Relaxed structures from a DFT study of Zr on La's site in LaAlO3 (R-3c)

They can include metastable forms and reference structures, such as a clean host or a free molecule. Learned potentials proposed many of the starting structures, and made any amorphous part.

A periodic cell (Al40La39O120Zr, atomic moments summing to 0.8 μB), relaxed in r2SCAN:
200
Lattice="-2.6844 -4.6495 13.1107 8.0532 7.7492 8.7405 -13.4219 1.5498 4.3702" pbc="T T T"
O -1.288 2.158 3.23
O -2.877 0.005 3.275
O 1.337 2.402 3.355
Zr 0.127 0.48 3.624
Al -13.416 1.536 4.416
Al -8.047 1.555 4.377
Al -2.701 1.552 4.364
O -6.731 0.655 5.418
O -1.322 0.655 5.35
O -7.839 3.115 5.448
O 2.892 3.101 5.445
O -4.035 0.899 5.52
O 1.298 0.914 5.488
La -5.355 3.104 5.46
O -2.506 3.1 5.457
La -0.013 3.136 5.489
O -9.423 0.942 5.559
Al -5.352 -0.004 6.553
Al 0.002 -0.009 6.577
Al 2.692 4.653 6.554
O -6.675 -0.892 7.601
O -1.306 -0.922 7.557
La -8.011 1.537 7.64
O -5.536 1.557 7.643
O -9.367 3.706 7.577
O -3.978 3.747 7.611
O 1.397 3.724 7.599
O -9.364 -0.593 7.718
O -3.99 -0.642 7.706
O -0.19 1.536 7.651
O -11.106 1.555 7.656
La -2.699 1.557 7.666
O -6.67 4.011 7.69
O -1.293 4.003 7.683
O 4.074 4.003 7.673
La 5.377 6.198 7.661
Al -2.68 -1.553 8.726
Al -8.052 -1.543 8.742
Al -5.364 3.105 8.744
Al 0.006 3.101 8.744
Al -10.687 3.11 8.751
O -13.218 0.104 9.707
O -1.367 -2.443 9.773
La -10.742 -0.017 9.814
O -7.847 -0.007 9.846
La -5.361 -0.004 9.841
O -2.478 0.003 9.822
La 0.018 -0.001 9.847
O -9.437 2.167 9.763
O -4.061 2.188 9.787
O 1.297 2.191 9.793
O -5.181 4.647 9.839
La -8.025 4.663 9.843
La -2.677 4.658 9.837
O 0.197 4.657 9.82
La 2.707 4.66 9.837
O -1.375 6.849 9.787
O 3.978 6.852 9.798
O 6.639 7.058 9.809
O -4.053 -2.187 9.888
O -6.749 2.458 9.87
O -1.382 2.468 9.879
O 1.299 7.12 9.884
Al -5.362 -3.096 10.931
Al -8.046 1.546 10.921
Al -2.678 1.553 10.928
Al -5.362 6.204 10.929
Al 0.001 6.2 10.927
Al 5.401 6.212 10.931
O -10.904 -1.553 12.032
La -8.051 -1.55 12.022
La -2.68 -1.555 11.995
O -5.567 -1.54 12.009
O -0.173 -1.536 12.004
O -9.351 0.648 11.971
O -3.973 0.631 11.97
O 1.394 0.646 11.981
O -12.041 0.889 12.04
La -10.724 3.106 12.039
O -8.241 3.104 12
La -5.369 3.111 12.03
O -2.876 3.098 12.024
La 0.007 3.107 12.018
O 2.512 3.1 12.016
O -6.665 5.295 11.976
O -1.295 5.276 11.961
O 4.058 5.307 11.973
O -0.19 7.744 12.041
La 2.684 7.742 12.008
O -5.555 7.771 11.978
La -2.693 7.751 12.02
O -3.972 -3.708 12.087
O -6.663 0.918 12.068
O -1.294 0.909 12.068
O -3.974 5.569 12.058
O 1.381 5.556 12.061
Al -10.729 -0.001 13.107
Al -5.363 -0.006 13.11
Al 0.01 -0.006 13.114
Al -8.049 4.651 13.108
Al -2.684 4.659 13.112
Al 2.69 4.654 13.109
O -4.008 8.329 14.05
O -4.059 -0.937 14.149
La 5.4 6.201 14.149
La -10.729 -3.093 14.207
O -7.861 -3.089 14.193
La -5.337 -3.145 14.211
O -9.424 -0.894 14.164
O -1.376 -0.68 14.246
O -12.108 -0.647 14.247
La -8.048 1.549 14.203
O -5.161 1.548 14.199
O 0.187 1.537 14.216
O -10.564 1.555 14.19
La -2.674 1.558 14.198
La 2.694 1.556 14.197
O -6.76 3.731 14.163
O -1.383 3.726 14.156
O 3.997 3.752 14.158
O -9.448 3.998 14.224
O -4.073 4.025 14.247
O 1.306 4.003 14.241
O -7.899 6.187 14.197
O -2.439 6.195 14.199
La 0.008 6.208 14.204
O 2.875 6.2 14.206
La -5.377 6.264 14.245
O -2.49 -3.184 14.327
O -6.745 -0.629 14.254
Al -8.043 -1.55 15.294
Al -13.417 -1.542 15.296
Al -2.691 -1.538 15.278
Al -10.733 3.101 15.296
Al -5.363 3.105 15.293
Al 0.005 3.104 15.294
Al -2.727 7.755 15.298
O -9.355 -2.462 16.332
O -6.656 2.171 16.339
O -3.949 6.74 16.304
O -14.735 -2.41 16.358
O -12.04 -2.197 16.436
O -6.663 -2.191 16.431
La -10.734 0 16.391
O -8.234 -0.006 16.402
La -5.38 0.018 16.385
O -2.864 -0.007 16.378
La 0.003 0.018 16.39
O -1.286 2.189 16.356
O -3.973 2.448 16.419
O -9.343 2.453 16.417
O 1.39 2.467 16.433
O -5.559 4.622 16.42
La -2.69 4.648 16.378
O 5.176 4.642 16.4
La -8.045 4.674 16.379
O -0.188 4.666 16.376
La 2.691 4.66 16.388
O -6.704 7.045 16.416
Al -5.361 6.248 17.447
Al -8.047 1.559 17.48
Al -2.683 1.554 17.479
Al 2.689 1.553 17.481
O -12.12 0.634 18.529
O -1.383 0.648 18.535
O -6.753 0.651 18.54
O 1.311 5.284 18.517
La -13.429 -1.574 18.564
O -9.435 0.931 18.622
O -4.069 0.905 18.606
O 1.293 0.921 18.607
O -7.85 3.122 18.555
La -5.354 3.126 18.564
O -2.513 3.109 18.571
La 0.006 3.108 18.577
O 2.892 3.1 18.581
O -4.069 5.342 18.557
O -6.727 5.597 18.646
O -1.375 5.555 18.618
Al -10.738 0 19.659
Al -5.368 0.008 19.666
Al -8.046 4.66 19.666
Al -2.679 4.659 19.668
O -9.352 3.731 20.703
O 1.389 3.739 20.71
O -3.985 3.753 20.719
O -10.943 1.54 20.763
O -0.187 1.545 20.768
La -8.046 1.559 20.756
O -5.539 1.551 20.758
La -2.687 1.56 20.764
O -6.666 4.004 20.799
O -1.297 3.998 20.796
La -5.364 6.18 20.763
Al -5.366 3.099 21.851
Al 0.004 3.104 21.852
O -9.437 2.181 22.89
O -5.193 4.656 22.945
O -6.749 2.451 22.974
La -8.042 4.652 22.959

A periodic cell (Al16La15O48Zr, charge +1), relaxed in HSE06:
80
Lattice="-5.3688 3.0997 8.7405 -5.3688 -3.0997 -8.7405 0 -6.1993 8.7405" pbc="T T T"
Zr -5.418 -3.338 -5.678
Al -8.001 -1.602 -4.356
O -5.293 -4.337 -3.686
O -4.107 -2.005 -3.158
O -6.874 -2.302 -3.037
Al -5.373 -3.063 -2.217
O -3.939 -3.9 -1.273
O -6.584 -4.141 -1.136
La -8.032 -1.565 -1.078
La -2.717 -1.564 -1.147
La -5.332 -6.229 -1.039
O -5.466 -1.674 -0.887
Al -5.372 -0.005 0.009
O -2.569 -2.981 0.93
O -5.126 -7.696 0.998
O -7.891 -3.042 0.997
O -4.137 -5.196 1.096
La -5.366 -3.101 1.112
O -6.822 -5.581 1.205
O -4.094 -0.771 1.21
O -6.853 -0.551 1.163
O -9.619 -0.884 1.269
O -1.358 -0.482 1.272
Al -5.325 -6.256 2.203
Al -8.077 -1.559 2.199
Al -2.691 -1.557 2.184
O -1.126 -2.199 3.085
O -3.835 -6.768 3.214
O -9.283 -2.573 3.242
O -3.923 -2.569 3.225
O -6.627 -2.192 3.244
O -6.386 -7.545 3.274
La -2.667 -4.671 3.291
La -8.07 -4.646 3.253
La -5.298 -0.011 3.308
O -5.585 -4.757 3.376
O -8.542 -0.046 3.362
O -2.759 -0.164 3.479
Al -10.722 -3.09 4.346
Al -2.728 -7.741 4.369
Al -5.37 -3.109 4.379
O -7.924 -6.088 5.26
O -2.456 -6.115 5.377
La -8.08 -1.543 5.431
O -5.192 -1.496 5.375
La -5.384 -6.195 5.455
O -4.109 -3.969 5.506
O -6.795 -3.66 5.508
O -1.413 -3.603 5.469
La -2.683 -1.537 5.518
O -6.838 0.641 5.475
O -4.148 0.988 5.475
O -9.499 -3.831 5.588
Al -2.674 -4.646 6.55
Al -5.379 -0.012 6.542
Al -8.041 -4.65 6.551
O -6.621 -5.435 7.542
O -9.301 -5.668 7.598
O -3.936 -5.636 7.609
O -1.248 -5.343 7.616
La -5.375 -3.135 7.614
O -6.614 -0.994 7.614
O -3.925 -0.698 7.589
O -2.835 -3.177 7.733
O -5.555 1.479 7.749
O -8.143 -3.218 7.796
Al -8.056 -1.558 8.72
Al -2.675 -1.577 8.739
O -5.264 -4.562 9.692
La -2.705 -4.647 9.806
La -5.387 -0.071 9.762
La -8.022 -4.622 9.862
O -6.806 -2.348 9.943
O -4.113 -2.139 9.856
Al -5.354 -3.124 10.919
O -3.84 -3.878 11.881
O -6.589 -4.15 11.982
O -5.472 -1.662 12.152
La -5.355 -3.099 14.212
Al -5.366 -3.097 17.47

A periodic cell (Al16La15O48Zr, net moment 1 μB), relaxed in HSE06:
80
Lattice="-5.3688 3.0997 8.7405 -5.3688 -3.0997 -8.7405 0 -6.1993 8.7405" pbc="T T T"
Zr -5.262 -3.673 -5.719
Al -8.003 -1.571 -4.38
Al -2.734 -1.561 -4.376
O -5.258 -4.439 -3.587
O -6.806 -2.263 -3.114
O -4.029 -2.052 -3.096
Al -5.365 -3.078 -2.234
O -6.646 -4.112 -1.203
O -3.984 -3.928 -1.202
La -5.349 -6.217 -1.051
La -8.032 -1.554 -1.107
La -2.712 -1.54 -1.121
O -5.484 -1.68 -0.896
O -2.565 -2.987 0.933
O -5.183 -7.658 0.962
O -7.868 -3.015 0.977
O -6.754 -5.469 1.126
La -5.353 -3.12 1.091
O -9.43 -0.796 1.129
O -4.018 -0.733 1.139
O -4.078 -5.219 1.158
O -6.733 -0.558 1.223
O -1.297 -0.576 1.281
Al -5.364 -6.244 2.211
Al -8.004 -1.554 2.167
Al -2.699 -1.555 2.188
O -9.418 -2.471 3.149
O -6.652 -7.185 3.199
O -4 -2.525 3.166
O -1.29 -2.327 3.229
O -3.922 -6.825 3.256
La -8.047 -4.678 3.262
La -2.696 -4.676 3.286
O -6.701 -2.269 3.286
La -5.313 -0.001 3.296
O -5.555 -4.717 3.381
O -8.409 -0.091 3.382
O -2.805 -0.127 3.445
Al -5.367 -3.103 4.376
O -7.952 -6.073 5.296
La -5.39 -6.237 5.413
O -2.465 -6.11 5.353
O -5.189 -1.478 5.351
O -4.044 -3.91 5.468
O -9.419 -3.806 5.52
La -8.058 -1.534 5.46
La -2.665 -1.529 5.483
O -6.767 0.694 5.455
O -4.084 0.969 5.534
O -6.735 -3.676 5.569
O -1.357 -3.653 5.587
Al -5.369 -0.014 6.546
Al -2.685 -4.655 6.562
Al -8.045 -4.648 6.556
O -9.373 -5.623 7.537
O -4.009 -5.627 7.526
O -6.683 -5.466 7.593
La -5.36 -3.14 7.626
O -6.655 -0.989 7.567
O -3.97 -0.737 7.62
O -1.327 -5.411 7.664
O -8.161 -3.224 7.809
O -2.853 -3.197 7.776
O -5.541 1.468 7.754
Al -10.732 -6.189 8.727
Al -5.358 -6.198 8.739
Al -8.051 -1.562 8.731
Al -2.677 -1.563 8.736
O -5.232 -4.539 9.672
La -5.39 -0.028 9.78
La -8.054 -4.641 9.87
La -2.646 -4.649 9.875
O -6.757 -2.314 9.911
O -4.062 -2.116 9.933
Al -5.364 -3.115 10.922
O -6.663 -4.128 11.921
O -3.97 -3.898 11.948
O -5.491 -1.673 12.187
Al -5.379 -0.044 13.141
La -5.359 -3.13 14.209

A periodic cell (Al16La15O48Zr, charge -1), relaxed in HSE06:
80
Lattice="-5.3688 3.0997 8.7405 -5.3688 -3.0997 -8.7405 0 -6.1993 8.7405" pbc="T T T"
Al -5.383 -3.089 -8.686
Zr -4.86 -3.517 -5.136
Al -8.027 -1.566 -4.401
O -4.183 -2.257 -3.418
O -5.338 -4.669 -3.262
O -6.849 -2.439 -3.197
Al -5.383 -3.087 -2.164
La -5.372 -6.208 -1.091
O -3.903 -3.729 -1.143
La -8.06 -1.564 -1.142
O -5.404 -1.519 -1.139
La -2.692 -1.523 -1.082
O -6.571 -3.955 -0.991
O -5.399 -7.644 0.949
O -6.889 -0.665 0.938
O -1.567 -0.673 0.884
O -4.159 -5.312 1.003
O -8.092 -3.058 1.029
La -5.341 -3.125 1.08
O -2.6 -3.115 1.145
O -6.859 -5.444 1.219
O -4.206 -0.926 1.186
O -9.597 -0.785 1.359
Al -8.006 -1.567 2.129
Al -5.382 -6.242 2.187
Al -2.64 -1.508 2.195
O -3.89 -6.937 3.133
O -6.539 -2.275 3.086
O -1.101 -2.073 3.193
La -8.033 -4.67 3.275
O -5.336 -4.668 3.294
La -2.72 -4.684 3.251
O -8.032 -0.028 3.294
La -5.357 -0.007 3.263
O -2.856 0.02 3.256
O -6.629 -6.986 3.368
O -9.26 -2.421 3.366
O -3.835 -2.449 3.399
Al -2.672 -7.726 4.371
Al -0.036 -3.162 4.378
Al -5.369 -3.102 4.365
O -6.881 -3.793 5.311
O -1.535 -3.768 5.309
La -5.401 -6.222 5.417
O -2.738 -6.181 5.429
La -8.086 -1.517 5.449
O -5.375 -1.517 5.404
La -2.682 -1.536 5.427
O -4.165 0.884 5.376
O -8.03 -6.219 5.482
O -9.581 -4.03 5.557
O -4.207 -3.943 5.616
O -6.841 0.767 5.613
Al -8.056 -4.651 6.549
Al -2.699 -4.649 6.554
Al -5.371 -0.003 6.559
O -1.177 -5.373 7.455
O -6.546 -5.292 7.521
O -3.883 -0.734 7.489
O -8.119 -3.1 7.636
La -5.373 -3.092 7.643
O -2.661 -3.12 7.668
O -5.321 1.52 7.718
O -9.226 -5.557 7.779
O -3.858 -5.518 7.785
O -6.565 -0.867 7.762
Al -5.368 -6.191 8.728
Al -2.694 -1.55 8.726
Al -8.047 -1.549 8.741
O -4.185 -2.221 9.71
La -8.098 -4.661 9.824
O -5.339 -4.665 9.847
La -5.376 0.033 9.847
La -2.635 -4.658 9.886
O -6.865 -2.46 9.916
Al -5.379 -3.1 10.911
O -3.91 -3.74 11.929
O -5.446 -1.527 11.982
O -6.578 -3.965 12.13
La -5.361 -3.14 14.208

A periodic cell (Al16La15O48Zr, charge +1), relaxed in DD-RSH-CAM with forces of up to 0.11 eV/Å left:
80
Lattice="-5.3688 3.0997 8.7405 -5.3688 -3.0997 -8.7405 0 -6.1993 8.7405" pbc="T T T"
Zr -5.417 -3.346 -5.681
Al -8 -1.606 -4.356
O -5.299 -4.335 -3.687
O -4.103 -2.006 -3.155
O -6.869 -2.299 -3.039
Al -5.372 -3.06 -2.218
O -3.941 -3.899 -1.271
O -6.589 -4.134 -1.136
La -8.03 -1.562 -1.081
La -2.717 -1.559 -1.147
La -5.328 -6.224 -1.042
O -5.462 -1.67 -0.888
Al -5.372 -0.004 0.008
O -2.574 -2.981 0.933
O -5.133 -7.691 0.991
O -7.904 -3.043 0.996
O -4.131 -5.202 1.095
La -5.368 -3.105 1.112
O -6.819 -5.577 1.205
O -4.094 -0.77 1.212
O -6.855 -0.557 1.163
O -9.622 -0.879 1.275
O -1.355 -0.483 1.276
Al -5.322 -6.259 2.202
Al -8.079 -1.561 2.2
Al -2.693 -1.556 2.184
O -1.125 -2.195 3.085
O -3.836 -6.773 3.213
O -9.287 -2.568 3.242
O -3.925 -2.564 3.227
O -6.63 -2.199 3.243
O -6.387 -7.546 3.271
La -2.666 -4.67 3.291
La -8.066 -4.645 3.254
La -5.296 -0.008 3.309
O -5.574 -4.761 3.377
O -8.533 -0.047 3.366
O -2.754 -0.166 3.481
Al -10.721 -3.092 4.343
Al -2.731 -7.739 4.37
Al -5.37 -3.109 4.381
O -7.927 -6.091 5.262
O -2.465 -6.111 5.377
La -8.084 -1.544 5.43
O -5.204 -1.496 5.374
La -5.386 -6.196 5.456
O -4.107 -3.962 5.509
O -6.791 -3.666 5.508
O -1.41 -3.606 5.464
La -2.687 -1.542 5.523
O -6.836 0.648 5.477
O -4.145 0.98 5.477
O -9.497 -3.83 5.584
Al -5.379 -0.014 6.542
Al -8.039 -4.648 6.552
Al -2.675 -4.645 6.551
O -6.622 -5.434 7.544
O -9.303 -5.663 7.599
O -3.94 -5.627 7.612
O -1.248 -5.347 7.614
La -5.372 -3.132 7.614
O -6.618 -0.985 7.615
O -3.93 -0.705 7.59
O -2.823 -3.178 7.733
O -8.135 -3.215 7.792
O -5.544 1.478 7.753
Al -10.735 -6.194 8.729
Al -8.056 -1.559 8.72
Al -2.677 -1.578 8.738
O -5.272 -4.565 9.695
La -2.707 -4.648 9.807
La -5.39 -0.079 9.76
La -8.024 -4.624 9.861
O -6.803 -2.348 9.939
O -4.109 -2.148 9.855
Al -5.354 -3.125 10.917
O -3.841 -3.882 11.883
O -6.592 -4.143 11.982
O -5.465 -1.661 12.148
La -5.357 -3.103 14.212

A periodic cell (Al16La15O48Zr, net moment 1 μB), relaxed in DD-RSH-CAM with forces of up to 0.15 eV/Å left:
80
Lattice="-5.3688 3.0997 8.7405 -5.3688 -3.0997 -8.7405 0 -6.1993 8.7405" pbc="T T T"
Zr -5.255 -3.689 -5.72
Al -8.006 -1.567 -4.38
Al -2.738 -1.562 -4.377
O -5.263 -4.448 -3.581
O -6.8 -2.257 -3.123
O -4.029 -2.059 -3.1
Al -5.364 -3.077 -2.238
O -6.652 -4.102 -1.207
O -3.987 -3.928 -1.2
La -5.347 -6.21 -1.054
La -8.029 -1.549 -1.11
La -2.711 -1.534 -1.121
O -5.474 -1.677 -0.9
O -2.569 -2.987 0.936
O -5.199 -7.656 0.967
O -7.878 -3.014 0.975
O -6.747 -5.456 1.12
La -5.353 -3.127 1.09
O -9.427 -0.793 1.13
O -4.014 -0.73 1.138
O -4.07 -5.225 1.156
O -6.73 -0.568 1.22
O -1.294 -0.579 1.282
Al -5.364 -6.238 2.211
Al -7.999 -1.558 2.166
Al -2.699 -1.553 2.189
O -6.682 -7.132 3.2
O -9.414 -2.476 3.152
O -4 -2.514 3.169
O -1.29 -2.328 3.232
O -3.931 -6.832 3.257
La -8.038 -4.682 3.266
La -2.698 -4.676 3.287
O -6.701 -2.278 3.28
La -5.312 0.006 3.295
O -5.536 -4.711 3.381
O -8.393 -0.095 3.382
O -2.795 -0.12 3.442
Al -5.366 -3.102 4.377
O -7.964 -6.075 5.307
O -5.204 -1.477 5.35
La -5.392 -6.239 5.414
O -2.478 -6.109 5.355
O -4.041 -3.9 5.472
O -9.418 -3.807 5.519
La -8.061 -1.541 5.457
La -2.667 -1.535 5.481
O -6.764 0.701 5.457
O -4.08 0.96 5.536
O -6.729 -3.686 5.569
O -1.354 -3.662 5.584
Al -5.368 -0.015 6.546
Al -2.685 -4.655 6.563
Al -8.046 -4.648 6.558
O -9.377 -5.614 7.544
O -4.014 -5.615 7.528
O -6.685 -5.466 7.595
La -5.355 -3.137 7.625
O -6.66 -0.98 7.567
O -3.974 -0.746 7.62
O -1.329 -5.418 7.664
O -8.152 -3.222 7.806
O -2.839 -3.196 7.775
O -5.529 1.466 7.757
Al -10.732 -6.188 8.729
Al -5.358 -6.197 8.738
Al -8.05 -1.562 8.73
Al -2.676 -1.563 8.734
O -5.245 -4.541 9.675
La -5.388 -0.045 9.777
La -2.648 -4.651 9.874
La -8.059 -4.648 9.87
O -6.753 -2.312 9.908
O -4.056 -2.13 9.932
Al -5.365 -3.117 10.922
O -6.671 -4.119 11.921
O -3.981 -3.903 11.953
O -5.484 -1.673 12.186
Al -5.379 -0.052 13.144
La -5.363 -3.136 14.209

A periodic cell (Al16La15O48Zr, charge -1), relaxed in DD-RSH-CAM:
80
Lattice="-5.3688 3.0997 8.7405 -5.3688 -3.0997 -8.7405 0 -6.1993 8.7405" pbc="T T T"
Al -5.384 -3.089 -8.683
Zr -4.844 -3.527 -5.13
Al -8.028 -1.565 -4.402
O -4.18 -2.263 -3.418
O -5.344 -4.667 -3.266
O -6.846 -2.428 -3.196
Al -5.383 -3.086 -2.164
La -5.371 -6.205 -1.089
O -3.906 -3.735 -1.144
La -8.06 -1.56 -1.142
O -5.393 -1.521 -1.137
La -2.69 -1.519 -1.082
O -6.577 -3.945 -0.996
O -6.881 -0.674 0.942
O -1.561 -0.681 0.886
O -5.409 -7.643 0.951
O -4.152 -5.319 1.003
O -8.096 -3.059 1.029
La -5.339 -3.129 1.08
O -2.612 -3.112 1.143
O -6.854 -5.439 1.212
O -4.201 -0.916 1.184
O -9.588 -0.787 1.352
Al -8.003 -1.57 2.126
Al -5.384 -6.241 2.187
Al -2.638 -1.506 2.196
O -3.895 -6.936 3.137
O -6.543 -2.279 3.088
O -1.104 -2.086 3.195
La -8.031 -4.672 3.273
O -5.327 -4.665 3.292
La -2.719 -4.678 3.25
O -8.029 -0.029 3.294
La -5.353 -0.003 3.263
O -2.849 0.021 3.258
O -6.645 -6.961 3.365
O -9.263 -2.42 3.362
O -3.841 -2.438 3.396
Al -2.673 -7.724 4.371
Al -0.037 -3.167 4.379
Al -5.367 -3.103 4.364
O -6.873 -3.804 5.313
O -1.527 -3.777 5.312
La -5.402 -6.223 5.417
O -2.745 -6.182 5.43
O -5.381 -1.519 5.405
La -2.681 -1.538 5.426
O -4.161 0.877 5.378
O -8.044 -6.218 5.483
La -8.083 -1.527 5.451
O -9.577 -4.023 5.557
O -4.2 -3.938 5.612
O -6.839 0.769 5.611
Al -8.056 -4.653 6.55
Al -2.699 -4.648 6.554
Al -5.37 -0.004 6.559
O -1.184 -5.376 7.459
O -6.552 -5.301 7.522
O -3.887 -0.736 7.493
O -8.107 -3.102 7.638
La -5.372 -3.089 7.641
O -2.655 -3.117 7.665
O -5.315 1.521 7.716
O -9.234 -5.547 7.78
O -3.867 -5.507 7.782
O -6.571 -0.859 7.761
Al -5.368 -6.19 8.727
Al -8.046 -1.549 8.741
Al -2.694 -1.55 8.724
O -4.179 -2.229 9.712
La -8.1 -4.666 9.828
O -5.354 -4.663 9.844
La -5.379 0.031 9.849
La -2.636 -4.663 9.885
O -6.86 -2.451 9.916
Al -5.381 -3.101 10.911
O -3.919 -3.749 11.928
O -5.435 -1.53 11.986
O -6.587 -3.957 12.128
La -5.363 -3.143 14.21

A periodic cell (Al16La15O48Zr, charge -1, net moment 2 μB), relaxed in DD-RSH-CAM:
80
Lattice="-5.3688 3.0997 8.7405 -5.3688 -3.0997 -8.7405 0 -6.1993 8.7405" pbc="T T T"
Al -5.387 -3.09 -8.697
Zr -4.925 -3.57 -5.239
Al -8.027 -1.563 -4.391
O -4.211 -2.28 -3.47
O -5.407 -4.668 -3.255
O -6.906 -2.374 -3.098
Al -5.385 -3.085 -2.189
O -3.877 -3.766 -1.21
La -5.376 -6.199 -1.08
La -8.07 -1.552 -1.116
O -5.33 -1.526 -1.13
La -2.693 -1.518 -1.089
O -6.557 -3.93 -0.957
O -6.88 -0.702 0.93
O -1.556 -0.676 0.897
O -5.394 -7.659 0.977
O -4.174 -5.309 0.97
O -8.098 -3.086 1.067
La -5.348 -3.115 1.085
O -2.65 -3.102 1.106
O -6.867 -5.469 1.219
O -4.201 -0.895 1.201
O -9.587 -0.834 1.295
Al -8.012 -1.565 2.147
Al -5.374 -6.233 2.192
Al -2.652 -1.511 2.188
O -3.841 -6.814 3.142
O -6.543 -2.248 3.112
O -1.138 -2.153 3.15
La -8.032 -4.673 3.274
La -2.7 -4.655 3.257
O -5.362 -4.645 3.278
O -8.013 0.013 3.255
La -5.349 0.015 3.268
O -2.823 0.014 3.271
O -6.608 -7.002 3.381
O -9.23 -2.423 3.405
O -3.85 -2.429 3.398
Al -2.696 -7.732 4.36
Al -5.363 -3.101 4.365
O -6.875 -3.78 5.326
O -1.517 -3.803 5.301
La -5.392 -6.248 5.409
O -5.388 -1.533 5.427
La -2.653 -1.518 5.422
O -4.191 0.88 5.357
O -8.07 -6.188 5.455
O -2.744 -6.214 5.479
La -8.038 -1.544 5.489
O -9.574 -3.984 5.587
O -4.195 -3.957 5.599
O -6.871 0.713 5.602
Al -8.055 -4.654 6.554
Al -2.695 -4.648 6.555
Al -5.369 -0.006 6.553
O -1.183 -5.363 7.475
O -6.549 -5.33 7.506
O -3.877 -0.713 7.5
O -8.069 -3.104 7.641
La -5.352 -3.117 7.644
O -2.639 -3.096 7.638
O -5.343 1.527 7.688
O -9.237 -5.535 7.779
O -3.866 -5.474 7.806
O -6.561 -0.877 7.758
Al -5.368 -6.193 8.73
Al -8.05 -1.553 8.739
Al -2.687 -1.55 8.727
O -4.186 -2.248 9.691
O -5.398 -4.665 9.85
La -5.382 -0.005 9.823
La -8.11 -4.67 9.857
La -2.634 -4.66 9.887
O -6.868 -2.428 9.944
Al -5.378 -3.103 10.918
O -3.896 -3.764 11.901
O -5.379 -1.531 11.99
O -6.563 -3.937 12.164
Al -5.389 -0.05 13.121
La -5.366 -3.126 14.212

A periodic cell (Al16La15O48Zr, charge -1, net moment 2 μB), relaxed in HSE06:
80
Lattice="-5.3688 3.0997 8.7405 -5.3688 -3.0997 -8.7405 0 -6.1993 8.7405" pbc="T T T"
Al -5.386 -3.091 -8.698
Zr -4.935 -3.562 -5.242
Al -8.026 -1.564 -4.391
O -4.219 -2.276 -3.477
O -5.401 -4.667 -3.255
O -6.91 -2.381 -3.096
Al -5.386 -3.085 -2.189
O -3.873 -3.759 -1.212
La -5.378 -6.2 -1.082
La -8.07 -1.553 -1.116
O -5.338 -1.525 -1.131
La -2.693 -1.52 -1.088
O -6.552 -3.939 -0.956
O -6.886 -0.693 0.928
O -1.559 -0.667 0.899
O -5.384 -7.66 0.978
O -4.18 -5.304 0.969
O -8.091 -3.086 1.068
La -5.347 -3.112 1.086
O -2.638 -3.101 1.105
O -6.872 -5.477 1.222
O -4.205 -0.9 1.203
O -9.595 -0.837 1.302
Al -8.012 -1.565 2.148
Al -5.374 -6.234 2.193
Al -2.653 -1.512 2.188
O -3.837 -6.81 3.142
O -6.539 -2.242 3.113
O -1.131 -2.143 3.148
La -8.034 -4.674 3.275
La -2.7 -4.654 3.255
O -5.372 -4.647 3.28
O -8.019 0.014 3.253
La -5.351 0.013 3.268
O -2.828 0.013 3.27
O -6.594 -7.023 3.383
O -9.231 -2.423 3.404
O -3.843 -2.438 3.4
Al -2.695 -7.732 4.36
Al -5.363 -3.101 4.365
O -6.883 -3.772 5.322
O -1.525 -3.795 5.299
La -5.392 -6.242 5.413
O -5.379 -1.533 5.428
La -2.653 -1.517 5.421
O -4.194 0.887 5.355
O -8.06 -6.189 5.452
O -2.736 -6.214 5.479
La -8.042 -1.539 5.485
O -9.577 -3.988 5.587
O -4.201 -3.966 5.6
O -6.876 0.709 5.605
Al -8.055 -4.655 6.554
Al -2.695 -4.649 6.555
Al -5.369 -0.005 6.554
O -1.178 -5.355 7.475
O -6.544 -5.325 7.503
O -3.873 -0.709 7.498
O -8.08 -3.104 7.642
La -5.355 -3.124 7.643
O -2.649 -3.096 7.64
O -5.352 1.526 7.691
O -9.232 -5.543 7.781
O -3.858 -5.482 7.809
O -6.554 -0.888 7.76
Al -5.368 -6.192 8.73
Al -8.051 -1.553 8.739
Al -2.686 -1.55 8.728
O -4.192 -2.24 9.689
La -5.38 -0.004 9.822
La -8.106 -4.667 9.856
O -5.386 -4.665 9.85
La -2.636 -4.659 9.887
O -6.872 -2.435 9.945
Al -5.378 -3.103 10.918
O -3.889 -3.758 11.9
O -5.387 -1.53 11.987
O -6.557 -3.944 12.166
Al -5.39 -0.049 13.121
La -5.364 -3.123 14.213
